Formula & Symmetry & System & Functional & Remark & Result & measured \\
\hline
PbS₃SnZn & I4mm & - & hybrid DFT (HSE06) & - & theoretical lowest direct band-gap energy E_dir 1.549 eV & - \\
CaIn₂Te₄ & I422 & -4.5% biaxial strain in (001), no Poisson relaxation & DFT (PBEsol) & - & theoretical lowest direct band-gap energy E_dir 0.726 eV & - \\
rhombohedral CsF₃Pb & - & - & HSE06@PBE & - & theoretical lowest direct band-gap energy E_dir 4.633 eV & - \\
Al₄InN₂P₃ & R3m & +2% biaxial strain in (0001), no Poisson relaxation & hybrid DFT (HSE06) & - & theoretical lowest direct band-gap energy E_dir 0.632 eV; strain energy per atom 10.42 meV per atom; average in-plane stress (tensile positive) 4.705 GPa & - \\
Cd₂STe₄Zn₃ & R3m & - & hybrid DFT (HSE06) & - & theoretical lowest direct band-gap energy E_dir 1.075 eV & - \\
Hg₃Se₄Sn & I4̄2m & +2% [100] uniaxial strain, lateral dimensions fixed & hybrid DFT (HSE06) & - & theoretical lowest direct band-gap energy E_dir 1.606 eV; strain energy per atom 2.053 meV per atom; uniaxial stress (tension positive) 1.054 GPa & - \\
C₆H₁₂ & P2₁/c & - & DD-RSH-CAM & - & theoretical lowest direct band-gap energy E_dir 10.81 eV & - \\
Pb₃SeTe₂ & Immm & - & GW (G₀W₀@r2SCAN) & - & theoretical lowest direct band-gap energy E_dir 0.997 eV & - \\
zinc-blende GaSb & F4̄3m & -2.4% equibiaxial strain in (001) & DFT-LDA & doubtful: the gap is so narrow that the bands may be crossed or inverted & theoretical lowest direct band-gap energy E_dir 0.142 eV & unstrained GaSb (sphalerite, F-43m): band gap 0.68 eV (298 K) \\
Hf₄S₃Se₇Sn & P3m1 & -0.8% uniaxial strain parallel to [11̄00] & HSE06+D3 & - & theoretical lowest direct band-gap energy E_dir 1.869 eV; strain energy per atom 0.654 meV per atom; uniaxial stress (tension positive) -0.969 GPa & - \\
CSe₂ & P4₂/mnm & under 6 GPa pressure & HSE06+D3 & - & theoretical lowest direct band-gap energy E_dir 2.082 eV & - \\
orthorhombic perovskite O₃SrZr & Pnma & - & hybrid DFT (HSE06) & - & theoretical lowest direct band-gap energy E_dir 5.367 eV & - \\
Ge₃Se₂Sn₂Te₃ & Imm2 & +3% [001] uniaxial strain, lateral dimensions fixed & DFT (r2SCAN) & - & theoretical lowest direct band-gap energy E_dir 0.172 eV & - \\
C₄H₅NO₃ & P2₁2₁2₁ & under 4 GPa pressure & r2SCANh & - & theoretical lowest direct band-gap energy E_dir 5.381 eV & - \\
Ba₂CdO₆U & Fm3̄m & - & mBJ & - & theoretical lowest direct band-gap energy E_dir 2.045 eV & - \\
PtSe2 & P21/c & - & DD-RSH-CAM & - & theoretical lowest direct band-gap energy E_dir 1.861 eV & - \\
AlCaInSe₄ & I4̄ & +2% biaxial strain in (100), no Poisson relaxation & B3PW91 & - & theoretical lowest direct band-gap energy E_dir 3.528 eV & - \\
NaAgI6 & P-1 & +0.75% biaxial strain in the (001) plane & DFT (PBEsol) & - & theoretical lowest direct band-gap energy E_dir 0.428 eV & - \\
As₂Ba₃S₈ & P3̄m1 & -0.75% equibiaxial strain in (0001) & DD-r2SCANH & - & theoretical lowest direct band-gap energy E_dir 2.674 eV; median of the optical transition energies 7.777 eV & - \\
C₁₄H₁₈Cu₂Cl₄N₂ & C2/m & - & rVV10 & doubtful: the gap is so narrow that the bands may be crossed or inverted & theoretical lowest direct band-gap energy E_dir 0.132 eV & - \\
cubic K2TeCl6 & Fm-3m & on the lattice of Rb2TeCl6 & GW (G₀W₀@PBEsol) & - & theoretical lowest direct band-gap energy E_dir 4.394 eV & - \\
Cd₄MgS₂Se₃ & R3m & - & evGW0@PBEsol & - & theoretical lowest direct band-gap energy E_dir 1.714 eV & - \\
β-O₂Te & Pbca & -1.6% uniaxial strain parallel to [001] & EV93 & - & theoretical lowest direct band-gap energy E_dir 2.616 eV & unstrained O2Te (Pbca): optical gap 3.7 eV (optical absorption) \\
MgSe₃TeZn₃ & Amm2 & - & HSEsol & - & theoretical lowest direct band-gap energy E_dir 2.085 eV; hole effective mass m_h* harmonically averaged over directions 0.289 m₀ & - \\
stannite Cu₂SiTe₄Zn & I4̄2m & - & TASK & - & theoretical lowest direct band-gap energy E_dir 1.067 eV & band gap 1.47 eV (tetragonal) \\
ordered Rb₀.₈Na₀.₂H & R3̄m & - & vdW-DF2 & - & theoretical lowest direct band-gap energy E_dir 2.997 eV & - \\
wurtz-stannite Cu₂GeSe₄Zn & - & +1.6% biaxial strain in (100), no Poisson relaxation & r2SCANh & - & theoretical lowest direct band-gap energy E_dir 0.719 eV & unstrained Cu2GeSe4Zn (I-4): band gap 1.38 eV (powder, diffuse reflectance) \\
Al₂Cl₂SSe & Pm & +1.2% uniaxial strain parallel to [010] & GW (G₀W₀@HSE06) & - & theoretical lowest direct band-gap energy E_dir 5.951 eV; median of the optical transition energies 10.09 eV & - \\
RbLi3Ga4H4 & Pm & - & ωB97X & doubtful & theoretical lowest direct band-gap energy E_dir 4.492 eV & - \\
Ga3Al5P7As & R3m & +0.75% biaxial strain in the (0001) plane & DFT (PBEsol) & - & theoretical lowest direct band-gap energy E_dir 1.550 eV & - \\
Br₆CaLaNa & P3 & - & hybrid DFT (HSE06) & - & theoretical lowest direct band-gap energy E_dir 5.114 eV & - \\
C₆H₃Cl₂NO₂ & P2₁/m & under 6 GPa pressure & HSE06+D3(BJ) & - & theoretical lowest direct band-gap energy E_dir 3.041 eV & - \\